First-principles data

Task: estimate the r2SCANh result for AgPbTeF (P4/nmm).
Answer: calculated smallest direct gap 2.138 eV

Task: estimate the HSE06 hybrid DFT result for Hf5TiS6 (P-62m) (biaxially strained by +2% in the (0001) plane).
Answer: calculated band gap 0.0 eV

Task: estimate the SevenNet-0 (machine-learned potential) result for KLaHf2O6 (P4/mmm).
Answer: bulk modulus 168 GPa

Q: What does r2SCAN meta-GGA give for Sc3TiCu4 (P4/mmm)?
A: The density is 5.576 g/cm³, the mean distance to the nearest neighbour is 2.741 Å, the lattice constant a is 3.194 Å, the lattice constant c is 12.75 Å and the mean distance from the Cu site to its first shell of neighbours is 2.934 Å.

Q: What does PBEsol+D3(BJ) give for ordered Na0.5K0.5F (R-3m)?
A: The formation energy is -2.9 eV/atom.

Q: What does SevenNet-l3i5 (machine-learned potential) give for NbTaMo4 (Cmm2)?
A: The volume is 17 Å³/atom.

Q: What does DFT (PBEsol) give for Ta2TiWC2 (P3m1) (remark: doubtful)?
A: The resistivity at 300 K is 42 μΩ cm.

Task: estimate the WC result for Ba2SbCl (R-3m).
Answer: calculated smallest direct gap 0.848 eV

Task: estimate the optPBE-vdW result for CaAuAs (P-6m2) (uniaxial strain ∥ [1-100]: +1.5%).
Answer: density of states within about 0.2 eV of the Fermi level 0.263 states/eV per atom, mean Fermi velocity 3.870 10⁵ m/s, energy relative to the unstrained cell 1.141 meV/atom and uniaxial stress, positive in tension 0.982 GPa

Q: What does r2SCAN meta-GGA give for Ca2Co4B4ON (Cmmm) (uniaxial strain ∥ [100]: +2.4%) (remark: without LO-TO splitting)?
A: The highest zone-center phonon is 1163 cm-1.

Task: estimate the r2SCAN+D3(BJ)-ATM result for NaAlO2 (P41212).
Answer: calculated smallest direct gap 4.486 eV

Q: What does DFT (PBEsol) give for K2BaSnI6 (R3) (uniaxial strain ∥ [11-20]: +0.8%) (remark: without LO-TO splitting)?
A: The highest zone-center phonon is 108 cm-1.

Q: What does PET-OMat-S (machine-learned potential) give for Pt3Cu (P4/mmm)?
A: The volume is 15 Å³/atom.

Task: estimate the r2SCAN meta-GGA result for ScTe (P63/mmc) (+1.6% biaxial strain in the (0001) plane) (remark: without LO-TO splitting).
Answer: highest zone-center phonon 213 cm-1

Q: What does r2SCAN meta-GGA give for CaCu2SiS4 (I-42m) (remark: doubtful: two programs disagree under PBEsol)?
A: The electron effective mass is 0.93 m_e.

Task: estimate the HSE06+BSE result for tetragonal BaO2 (I4/mmm) (sheared by +3.6% between the [001] and [110] axes).
Answer: binding energy of the lowest direct exciton 0.900 eV and refractive index at 589 nm with excitons 1.914
Experimentally, unstrained BaO2 (I4/mmm) has a refractive index of 1.85 (at 589 nm, greatest principal value).

Q: What does evGW0@PBEsol give for ordered AlAs0.2Sb0.8 (I-4)?
A: The calculated smallest direct gap is 2.103 eV.

Task: estimate the LDA (VWN) result for Pd3Au (I4/mmm) (-2.25% biaxial strain in the (100) plane, other dimensions held).
Answer: calculated band gap 0.0 eV

Q: What does r2SCAN meta-GGA give for Ca3SnSe4 (P4/mmm) (biaxially strained by -2.4% in the (001) plane)?
A: The volume is 26 Å³/atom.

Q: What does rev-vdW-DF2 give for Hf2GeN (P6_3/mmc)?
A: The volume is 15 Å³/atom.

Q: What does r2SCAN meta-GGA give for AgNi2Ga (P4/mmm) (in the unit cell of PdNi2Ga)?
A: The mean distance to the nearest neighbour is 2.580 Å and the mean distance from the Ag site to its 12 nearest neighbours is 2.595 Å.

Q: What does DFT (PBEsol) give for Cs2H6GeO6 (R-3) (remark: doubtful)?
A: The lattice constant c is 12.49 Å.

Q: What does HSE06+BSE give for LiAlC2O6 (R-3)?
A: The binding energy of the lowest direct exciton is 2.911 eV, the energy of the lowest bright exciton is 5.639 eV and the refractive index at 589 nm with excitons is 1.757.

Task: estimate the DFT-LDA result for Hg4S2SeTe (Cm).
Answer: density of states within about 0.2 eV of the Fermi level 0.303 states/eV per atom

Q: What does DFT (PBEsol) give for TaNb2Cr2Mo (Cmmm) (+2.4% biaxial strain in the (010) plane, other dimensions held) (remark: without LO-TO splitting)?
A: The highest zone-center phonon is 234 cm-1.

Task: estimate the DFT-LDA result for GaAs (P4_2/mnm).
Answer: volume 23 Å³/atom
Experiment gives GaAs (F-43m) a volume of 22.59 Å³/atom (diffraction).

Q: What does DFT (PBEsol) give for Li6PO5I (F-43m) (remark: without LO-TO splitting)?
A: The highest zone-center phonon is 997 cm-1.

Task: estimate the PET-OMAD-S (machine-learned potential) result for B2 VRu (Pm-3m) (-3% biaxial strain in the (111) plane).
Answer: volume 13 Å³/atom
In the lab, unstrained VRu (Pm-3m) shows a volume of 13.37 Å³/atom (diffraction).

Task: estimate the DFT (PBEsol) result for Pb7S5SeTe (R3m).
Answer: shear modulus (Hill average) 31.38 GPa, Young's modulus (Hill average) 79.45 GPa, elastic constant C11 96.67 GPa, elastic constant C12 29.70 GPa and elastic constant C13 43.95 GPa

Task: estimate the rev-vdW-DF2 result for ordered RuGe0.4Si0.6 (P4/mmm).
Answer: volume 13 Å³/atom

Task: estimate the PET-OMAD-S (machine-learned potential) result for AlMoPt6 (P4/mmm) (remark: without LO-TO splitting).
Answer: highest zone-center phonon 251 cm-1

Task: estimate the DFT (PBEsol) result for Cu3Si (Pmmm).
Answer: density of states within about 0.2 eV of the Fermi level 0.316 states/eV per atom, mean Fermi velocity 8.280 10⁵ m/s, Drude plasma energy (mean over directions) 7.714 eV and resistivity times mean free path, ρλ (mean over directions) 7.932 10⁻¹⁶ Ω m²